DFT results

Task: estimate the PBEsol result for Pd5AuInBi (Immm, no. 71) (remark: doubtful).
Answer: D(E) averaged from about 0.4 eV below to about 0.4 eV above EF 0.416 states/eV per atom

Q: What does r2SCAN+D3(BJ) give for a (101)-oriented Ir4CuAl5 surface (P4/mmm, no. 123) (8.8 Å thick)?
A: The surface energy is 3.3 J/m^2.

Q: What does PET-OMAD-S (machine-learned potential) give for a germanium-for-silicon substitution (Ge_Si) in SrIrSi (P2_13, no. 198) (1-in-8 replacement)?
A: The ΔE_sub is 0.4 eV.

Q: What does TM give for Co5Cu2Al7 (P4/mmm)?
A: The D(E) averaged from about 0.4 eV below to about 0.4 eV above EF is 0.404 states/eV per atom.

Task: estimate the r2SCAN+rVV10 result for a neutral zinc antisite on the carbon site (Zn_C) in V4ZnC2S (P-6m2, no. 187) (cell size N_atoms = 32).
Answer: D(E) averaged from about 0.4 eV below to about 0.4 eV above EF 0.594 states/eV per atom

Task: estimate the PBEsol+D3(BJ) result for the (010) surface of AgZnGaSe3 (Cm) (4.0 Å film).
Answer: valence band maximum below the vacuum level 5.5 eV

Task: estimate the rev-vdW-DF2 result for a neutral strontium antisite on the calcium site (Sr_Ca) in Sr2CaCu2 (P4/mbm, no. 127) (cell size N_atoms = 30).
Answer: D(E) averaged from about 0.4 eV below to about 0.4 eV above EF 0.634 states/eV per atom

Q: What does r2SCAN give for a (100)-oriented HfGaAl surface (P4/nmm, no. 129) (9.6 Å thick)?
A: The surface energy is 1.8 J/m^2.

Q: What does HSE06 give for an atomically thin sheet of CrPS3Te (C2/m, no. 12) (2L)?
A: The valence band maximum below the vacuum level is 6.4 eV.

Q: What does PBEsol give for Sc3BiS6 (P2_1/m, no. 11)?
A: The hole eff. mass (directional harmonic avg.) is 0.705 m₀, the arithmetic mean of the Voigt and Reuss shear moduli is 37.69 GPa, the Young's modulus E in the Hill approximation is 97.67 GPa, the ν_VRH is 0.296 and the longitudinal sound velocity vl (polycrystalline) is 5.433 km s⁻¹.

In experiments on Rb2CaH4 (I4/mmm), a = 4.507, c = 14.863 Å (diffraction).
Q: What does HSE06 give for Rb2CaH4 (I4/mmm)?
A: The lattice parameter along the a axis is 4.497 Å, the unit cell dimension c is 14.80 Å, the mass density is 2.385 g/cm³, the average nearest-neighbour interatomic distance is 2.453 Å and the average distance from Rb to its 9 nearest neighbors is 3.132 Å.

Q: What does PBEsol0 give for a tin-for-copper substitution (Sn_Cu) in rhombohedral beta-CuCNS (1-in-8 replacement) (remark: doubtful: differences from other cells or methods may come from unequal k-meshes, smearings or other settings)?
A: The max. atomic spin moment ms is 0.118 μB.

Q: What does OFR2 give for a platinum-for-iridium substitution (Pt_Ir) in Ir4InSe8 (I-4m2, no. 119) (1-in-8 replacement) (remark: doubtful: it includes the strain energy of another functional's geometry)?
A: The ΔE_sub is -0.5 eV.

Q: What does HSE06+D3 give for ordered ZnTe0.75Se0.25 (R-3m, no. 166)?
A: The hole eff. mass (directional harmonic avg.) is 0.351 m₀ and the enthalpy of mixing ΔH_mix from the R-3m end members ZnTe and ZnSe is 7.295 meV per atom.

Task: estimate the r2SCAN result for a (11-20)-oriented MgBe2P2 surface (P-3m1, no. 164) (5.4 Å thick).
Answer: surface energy 1.0 J/m^2

Q: What does r2SCAN+rVV10 give for a (100)-oriented FePd8 surface (I4/mmm, no. 139) (8.2 Å thick)?
A: The work function is 4.7 eV.